Calculated properties

- cubic ZrO2 (Fm-3m): vdW-DF-cx (remark: without LO-TO splitting) highest zone-center phonon 571 cm⁻¹; vs experiment: ZrO2 (monoclinic, P21/c): highest zone-centre phonon = 753 cm⁻¹ (powder, Raman spectroscopy)
- γ'-Bi2MoO6: r2SCAN, corrected for spin-orbit coupling formation energy -1.6 eV per atom
- GdAs (Fm-3m): vdW-DF2 volume 28 Å³ per atom; vs experiment: volume = 25.08 Å³/atom (diffraction)
- monoclinic AlVTe2O8 (P2_1/c), geometry optimized at the r²SCAN+rVV10 level: LAK computed band gap 3.0 eV; vs experiment: band gap = 2.9 eV (UV-vis diffuse reflectance)
- orthorhombic BiO(IO3) (Pca2_1): DFT-PBEsol formation energy -0.8 eV per atom
- covellite CuS (P6_3/mmc): r2SCAN+rVV10 magnetic moment 0.0 μB per atom
- hexagonal EuAuSb (P6_3/mmc): B3LYP spin moment of Eu 6.97 μB
- cubic TbN (Fm-3m): DFT-r2SCAN elastic constant C33 351 GPa, elastic constant C44 126 GPa, elastic constant C66 126 GPa